DFT results

Q: What does PBEsol give for SnSiGe2O8 in Immm, no. 71?
A: The mean distance from Si to its 6 nearest neighbours is 1.833 Å.

Task: estimate the HSEsol result for KRb2F3 in C2/c, no. 15.
Answer: computed band gap 7.7 eV

Q: What does PBEsol give for TiAsTe in Immm?
A: The computed band gap is 0.0 eV.

Task: estimate the PET-OMAD-S+D3(BJ) (machine-learned potential) result for a free-standing 2D crystal of GeAsSe in Pnna, no. 52 (2-layer stack).
Answer: cleavage energy 0.6 J/m2

Task: estimate the PBE result for a (11-20) slab of ZnSiN2 in R3m, no. 160 (t_film = 6.1 Å).
Answer: ionization energy 5.6 eV

Q: What does LDA give for InAlSc4N6 in C2/m, no. 12?
A: The hole mass (harmonic mean over directions) is 0.489 m_e.

Task: estimate the PBEsol result for a free-standing 2D crystal of 1T-TiSe2 (3-layer stack).
Answer: computed band gap 0.0 eV
Measurements on TiSe2 (single layer, (1x1) normal phase, P-3m1) find a band gap of 0.1 eV (monolayer, film, 300 K, ARPES).

Task: estimate the rev-vdW-DF2 result for CoCl2 in P-3m1, no. 164.
Answer: lattice constant a 3.481 Å, lattice constant c 5.674 Å, density 3.621 g/cm³, mean distance to the nearest neighbour 2.415 Å and mean spacing of the layers 5.674 Å
In the lab, CoCl2 (R-3m) shows a density of 3.356 g/cm³ (given as specific gravity).

Task: estimate the PBE result for a (100) slab of FeNi3 in I4/mmm, no. 139 (t_film = 3.5 Å).
Answer: mean distance to the nearest neighbour 2.408 Å, distance between the film's outermost nuclei 1.661 Å and shortest distance between two atoms 2.405 Å

Task: estimate the LDA result for a free-standing 2D crystal of CdI2 in R3m, no. 160 (3-layer stack).
Answer: electron affinity 4.3 eV

Task: estimate the PET-MAD-S 1.6 (machine-learned potential) result for AuCuSn8 in C222.
Answer: energy of formation 0.1 eV/atom

Task: estimate the PBE result for a neutral Co interstitial in CoNi3Si8 in Pm-3m (24-atom cell).
Answer: density of states within about 0.4 eV of the Fermi level 0.241 states/eV per atom